Calculated properties

| compound | space group | method | volume [Å³ per atom] | lab value |
|---|---|---|---|---|
| HfZrO4 | Pc | SevenNet-0 (machine-learned potential) | 12 | - |
| alpha-MoSi₂ | - | r2SCAN | 13 | volume 13.42 Å³/atom (diffraction) |
| Gd1 O3 Sc1 | P3̄m1 | PBE | 13 | Gd1 O3 Sc1 (Pnma): volume 12.47 Å³/atom (diffraction) |
| Ge1 N1 Na1 | P6₃mc | PET-OMat-S (machine-learned potential) | 15 | - |
| ScVC2 | R-3m | PBE | 11 | - |
| LaYTa2O8 | C2 | PBE | 13 | - |
| TiGeSi | F222 | PBE | 15 | - |
| chalcopyrite CuInSe₂ | - | PBEsol | 24 | volume 24.29 Å³/atom (diffraction) |